Simulation summary

PBEsol run on Al4In2P3Sb3 (P3m1, #156) finished: formation energy = -0.2 eV per atom
PBEsol run on BaAu2SnO2Se2 (C2) finished: mean electron effective mass = 0.45 electron masses
PBEsol run on PdRh2Sb (I4/mmm, #139) finished: formation energy = -0.3 eV per atom
optB86b-vdW run on C2MoSi2Ti3 (Pmm2, #25) finished: density of states within about 0.2 eV of the Fermi level = 0.577 states/eV per atom
BEEF-vdW run on Cu2In2TeS3 (C2) finished: energy of mixing from CuInS2 and CuInTe2 in the I-42d structure = 26.71 meV/atom
rMS-RPBEl run on AlGa4Ni6Sn (I4/mmm, #139) finished: density of states within about 0.4 eV of the Fermi level = 0.378 states/eV per atom
GW (G0W0@r2SCAN) run on Ca4O5Sr (I4/m, #87) finished: theoretical smallest direct gap = 5.931 eV
rVV10 run on CP2Zn (C2/m, #12) finished: formation energy = 0.5 eV per atom
rev-vdW-DF2 run on CrSi2 (Fddd, #70) finished: shear modulus (Hill average) = 135.1 GPa, Young's modulus (Hill average) = 330.0 GPa, Poisson's ratio (Hill average) = 0.222, longitudinal speed of sound in a polycrystal = 8.641 km/s, transverse speed of sound in a polycrystal = 5.168 km/s, elastic Debye temperature = 747.1 K [observed: CrSi2 (P6222): shear modulus = 153.3 GPa (single crystal), Young's modulus = 347 GPa, Poisson's ratio = 0.16 (single crystal), Debye temperature = 793 K (single crystal, from elastic constants, from the single-crystal elastic constants of Nakamura)]
PBEsol run on CGaV2 (R3m, #160) finished: volume = 12 Å³ per atom
r2SCAN run on AgSr2Zn (P4/mmm, #123) finished: theoretical band gap = 0.0 eV
HSE06 run on Al3As3In2P2 (Imm2, #44) finished: theoretical smallest direct gap = 1.912 eV
HSE06 run on FeMnTe2 (P-4m2, #115) finished: density of states within about 0.2 eV of the Fermi level = 0.280 states/eV per atom, spin polarisation near the Fermi level = 39.96 %, largest spin moment on one atom = 4.063 μB
r2SCAN run on AlO3Sc (R-3c, #167) finished: volume = 9 Å³ per atom [observed: AlO3Sc (Pnma): volume = 9.30 Å³/atom (283 K, diffraction)]
LDA run on Br4Cu2KTl (I222, #23) finished: highest zone-centre vibration of the computed cell = 307.2 cm⁻¹
MACE-MPA-0 (machine-learned potential) run on AlCuHfNi (F-43m, #216) finished: longitudinal speed of sound in a polycrystal = 4.800 km/s, transverse speed of sound in a polycrystal = 2.294 km/s, elastic Debye temperature = 315.1 K